First-principles data

We ran r2SCAN+rVV10 on C12H8CuN10 (P21/c, No. 14) and found that its volume is 10.9 Å³/atom.
When LuB6O12H3 (R3c, No. 161) is calculated with r²SCAN, the volume is 9.4 Å³/atom.
We ran r2SCAN+rVV10 on Cs3RbRh2O6 (C2/m) and found that its volume is 23.8 Å³/atom.
When TaRb2SCl5 (I4mm, No. 107) is calculated with r2SCAN+rVV10, the volume is 27.3 Å³/atom.
When Pr2O2IBr (P4mm, No. 99) is calculated with r2SCAN+rVV10, the volume is 23.6 Å³/atom.
When HfSc7 (Immm, No. 71) is calculated with r²SCAN, the volume is 24.3 Å³/atom.
When YHg (Pm-3m) is measured, the volume is 24.96 Å³/atom (diffraction). We ran r²SCAN on YHg (Pm-3m) and found that its volume is 25.4 Å³/atom.
When Mo4AlGeC2 (P-6m2) is calculated with r²SCAN, the volume is 13.3 Å³/atom.
When FeMnGdSi2 (I-4m2, No. 119) is calculated with r²SCAN, the volume is 16.2 Å³/atom.
When RuMn2Sr3O9 (P-3m1, No. 164) is calculated with r2SCAN+U, the volume is 11.7 Å³/atom.
When C34H28CoN4O10 (P-1, No. 2) is calculated with r2SCAN+rVV10, the volume is 9.3 Å³/atom.
When Cd2Na2CsCl7 (I4/mmm, No. 139) is calculated with r2SCAN+rVV10, the volume is 25.6 Å³/atom.
We ran r²SCAN on Na2YF6 (P-62m) and found that its volume is 12.1 Å³/atom.
When Rb2Ce2ScS6 (C2/m) is calculated with r2SCAN+rVV10, the volume is 29.3 Å³/atom.
When Ir2Cr3N (P4132, No. 213) is calculated with r²SCAN, the volume is 12.4 Å³/atom.
We ran r²SCAN on AlTc2Pa (P4/mmm, No. 123) and found that its volume is 16.9 Å³/atom.
We ran r²SCAN on BaCaZn10 (Pmmm) and found that its volume is 18.4 Å³/atom.
We ran r²SCAN on CdTh2N2Se2 (P42/nmc) and found that its volume is 22.2 Å³/atom.
When NpBa2Cl8 (C2/m, No. 12) is calculated with r2SCAN+rVV10, the volume is 26.9 Å³/atom.
We ran r²SCAN on HfZrAu6 (C2/m) and found that its volume is 18.2 Å³/atom.
When In2Ni9Fe (P4/mmm, No. 123) is calculated with r²SCAN, the volume is 12.1 Å³/atom.
When VZn2O4 (C2/m, No. 12) is calculated with r2SCAN+U, the volume is 10.4 Å³/atom.
We ran r²SCAN on ZrLiKO3 (Cmcm, No. 63) and found that its volume is 13.6 Å³/atom.
When GaV2Nb (P4/mmm, No. 123) is calculated with r²SCAN, the volume is 15.3 Å³/atom.